Calculated properties

At the r2SCAN+rVV10 level, BaN4 (space group I41/amd) shows a magnetization M of 0.00 Bohr magnetons per atom.

At the DFT-HSE06 level, rhombohedral C₅₁O (space group R3, #146) shows a magnetization M of 0.00 Bohr magnetons per atom.

According to r2SCAN+rVV10, MgSc2ZrTe6 (space group P-31m) has a magnetization M of 0.00 Bohr magnetons per atom.

At the DFT-r2SCAN level, PbSnO3 (space group R-3) shows a magnetization M of 0.00 Bohr magnetons per atom.

At the r2SCAN+rVV10 level, hexagonal Hg₂Ti₆C₅ (space group P6₃/mmc, #194) shows a magnetization M of 0.00 Bohr magnetons per atom.

According to r2SCANh, rhombohedral In₂NaCsO₄ (space group R3̄m, #166) has a magnetization M of 0.00 Bohr magnetons per atom.

According to DFT-r2SCAN, rhombohedral Fe₃Y (space group R3̄m, #166) has a magnetization M of 1.62 Bohr magnetons per atom. Experiment gives Fe3Y (R-3m) a saturation moment per atom of 1.33 μB (2 K, SQUID magnetometry).

According to DFT-r2SCAN, BaPt2Au3 (space group P6/mmm) has a magnetization M of 0.00 Bohr magnetons per atom.